Computed values

With r²SCAN+DMFT at 600 K with a fixed double counting, paramagnetic, we obtain for GdFe3B2 (No. 191) (double counting: fixed, bands: r2scan, kelvin: 600) a DMFT spectral gap in the paramagnetic state of 0.0 eV, a largest PM-state long-lived site magnetic moment along one axis calculated with DMFT of 0.70 μ_B and a largest DMFT instantaneous local moment m_inst along the spin quantisation axis of 1.86 μ_B.

With HSE06 hybrid DFT, we obtain for Ca(BH4)2 (No. 118) a calculated electronic band gap of 7.17 eV.

With r²SCAN+rVV10, we obtain for Mg3ZrO5 (No. 12) a formation energy from the elements of -3.24 eV/atom.

Calculations on Fe3GeO6 (Cm) with r²SCAN+U yield a site magnetic moment (max.) of 3.95 μ_B, a magnetization of 0.42 T and a ferromagnetic stabilization energy relative to the lowest competing magnetic order of -161 meV per magnetic atom.

Calculations on Ni2O3 (Fdd2) with r²SCAN+U yield a net spin moment of 0.40 μB per atom.

With PBEsol+Gutzwiller, we obtain for Ni5Rh6Be5 (No. 123) a mass enhancement in the Gutzwiller approximation of 1.37, an electronic specific heat coefficient per formula unit (Gutzwiller approximation) of 47.8 mJ/(mol K²) and a r.m.s. on-site magnetic moment per Cartesian component at the largest-moment site (Gutzwiller method) of 1.86 μ_B.

Calculations on CrRu3O8 (Cmmm) with r2SCAN meta-GGA yield a net spin moment of 0.03 μB per atom.

With r2SCAN meta-GGA, we obtain for antiperovskite Fe3NiN a site magnetic moment (max.) of 2.57 μ_B, a magnetization of 1.94 T, an absolute value of the spin polarization at EF of 72 % and a ferromagnetic stabilization energy relative to the lowest competing magnetic order of 102 meV per magnetic atom. In the lab, it shows a saturation moment per atom of 1.43 μB (powder).

With r²SCAN+rVV10, we obtain for Rh2Se3 (No. 60) a density of 8.11 g/cm3, an energy above the convex hull of competing phases of -17 meV atom⁻¹, a cohesive energy per atom of 4.47 eV/atom and a DOS at the Fermi level of 0.06 per eV per atom.

With r2SCAN meta-GGA, we obtain for La3CuO5 (No. 14) a density of 5.55 g/cm3, an energy above the convex hull of competing phases of 11 meV atom⁻¹ and a cohesive energy per atom of 6.48 eV/atom.

With r²SCAN+U, we obtain for Fr2NiFeO4 (No. 148) a calculated electronic band gap of 2.01 eV.

Calculations on MgAl2GeN4 (No. 31) with r2SCAN meta-GGA yield a net spin moment of 0.00 μB per atom.